Computed values

Formula & Space group & System & Theory & Result & experiment \\
\hline
AlGaSc2O6 & R3, no. 146 & - & PBEsol & lowest optical phonon frequency at Γ (imaginary shown as negative) 196.4 cm^-1; ⟨ε_∞⟩ 4.428; isotropically averaged refractive index n(λ → ∞) 2.104; optical birefringence (extraordinary minus ordinary) -0.067 & - \\
NbHf2O6 & P-3m1, no. 164 & +1.5% biaxial strain in the (0001) plane & r²SCAN & density of electronic states g(E) within roughly 0.2 eV on either side of the Fermi level 0.724 states/eV per atom; average of the two in-plane principal stresses (tension taken as positive) 4.253 GPa & - \\
zinc-blende LiF & F-43m, no. 216 & - & PBEsol & relative energy (rocksalt phase = 0) 34.85 meV atom⁻¹ & - \\
cubic perovskite ZrBaO3 & - & - & PBE & average volume per atom 15.2 A^3/atom & volume 14.73 Å³/atom (diffraction) \\
alpha-MoO3 & Pnma & - & r2SCAN+rVV10 & calculated E_g 2.05 eV & band gap 2.8 eV (powder, diffuse reflectance) \\
NiSrO2 & Cmcm, no. 63 & spins alternating (100) planes & LDA & net spin moment 0.00 μB/atom & - \\
PBr3 & P6_3, no. 173 & +1% biaxial strain in the (0001) plane, other dimensions held & r2SCAN+D3(BJ) & average nearest-neighbor distance 2.237 Å; min. Br–1NN distance 2.237 Å; distance from Br to its farthest first-shell neighbor 2.237 Å & - \\
SiSSe & P3m1 & +2.25% shear strain between [1-100] and [0001] & PBE+D3(BJ) & average nearest-neighbor distance 2.370 Å; min. Se–1NN distance 2.427 Å; distance from Se to its farthest first-shell neighbor 2.432 Å & - \\
CoNiB2 & P21/m & -2.4% uniaxial strain along [001], other dimensions held & PBEsol & density of electronic states g(E) within roughly 0.2 eV on either side of the Fermi level 0.450 states/eV per atom; axial stress under uniaxial loading (tensile positive) -12.95 GPa & - \\
tetragonal Ta & P4_2/mnm, no. 136 & +1% biaxial strain in the (001) plane, other dimensions held & SevenNet-0 (machine-learned potential) & strain energy 4.883 meV atom⁻¹; average of the two in-plane principal stresses (tension taken as positive) 4.063 GPa & - \\
wurtzite BP & P63mc & +3% uniaxial strain along [11-20] & MACE-MPA-0 (machine-learned potential) & strain energy 8.366 meV atom⁻¹; axial stress under uniaxial loading (tensile positive) 7.457 GPa & - \\
AlGaIn2P4 & I-4, no. 82 & +2% biaxial strain in the (100) plane & PBEsol & average volume per atom 23.1 A^3/atom & - \\